Calculated properties

| formula | symmetry | system | method | remark | result | measured |
|---|---|---|---|---|---|---|
| Al2In2AsSb3 | P-4m2 | neutral antisite As on the Sb sublattice (AsSb) (next to 4 In), cell size N_atoms = 32 | M11 | - | calculated largest energy gap near the Fermi level 4.477 eV; calculated energy gap between occupied and unoccupied states 4.477 eV | - |
| La2NiGeO6 | C2/m | neutral Li interstitial, 30-atom cell | r2SCANh | not the ground state | calculated largest energy gap near the Fermi level 2.727 eV; calculated energy gap between occupied and unoccupied states 0.000 eV; net magnetic moment of the simulation cell (spin only) 5 μB; largest single-site spin moment (m_max) 1.541 μB | - |
| AuCa2O2Br | R-3m | neutral missing Au atom (VAu), cell size N_atoms = 24 | hybrid DFT (HSE06) | - | calculated largest energy gap near the Fermi level 3.123 eV; calculated energy gap between occupied and unoccupied states 0.028 eV; net magnetic moment of the simulation cell (spin only) 1 μB; largest single-site spin moment (m_max) 0.481 μB | - |
| TiCu3LiTe4 | P-43m | S at the Te position (STe), 1/16 substitution | HISS | - | calculated largest energy gap near the Fermi level 1.843 eV; calculated energy gap between occupied and unoccupied states 1.843 eV | undoped TiCu3LiTe4 (P-43m): band gap 1.34 eV (powder, diffuse reflectance) |
| GaInS3 | P61 | neutral missing S atom (VS) (site 2 of 3), cell size N_atoms = 30 | RS-DDH | - | calculated largest energy gap near the Fermi level 2.937 eV; calculated energy gap between occupied and unoccupied states 2.937 eV | undoped GaInS3 (P61): band gap 2.73 eV (imaging spectroscopic ellipsometry) |
| W2BiAgO8 | C2/m | - | hybrid DFT (HSE06) | - | calculated largest energy gap near the Fermi level 3.911 eV; calculated energy gap between occupied and unoccupied states 3.911 eV | - |
| Zn2Si2P3As | C2 | Ge substituting for As, 1 in 4 | DFT (r2SCAN) | - | calculated largest energy gap near the Fermi level 0.854 eV; calculated energy gap between occupied and unoccupied states 0.091 eV | - |
| WCoMg2O6 | R3 | - | MS-PBEl | - | calculated largest energy gap near the Fermi level 1.669 eV; calculated energy gap between occupied and unoccupied states 1.669 eV | - |
| VInO4-V | - | - | r2SCANh | - | calculated largest energy gap near the Fermi level 2.789 eV; calculated energy gap between occupied and unoccupied states 2.789 eV | - |
| CoLiCs2C6N6 | Fm-3m | neutral missing Cs atom (VCs), cell size N_atoms = 32 | DFT (LDA) | - | calculated largest energy gap near the Fermi level 4.028 eV; calculated energy gap between occupied and unoccupied states 0.000 eV | - |
| Ga2Se2Te | I41md | - | hybrid DFT (HSE06) | - | calculated largest energy gap near the Fermi level 2.618 eV; calculated energy gap between occupied and unoccupied states 2.618 eV | - |
| NaAlP2Se6 | - | sheet | hybrid DFT (HSE06) | - | calculated largest energy gap near the Fermi level 3.148 eV; calculated energy gap between occupied and unoccupied states 3.148 eV | - |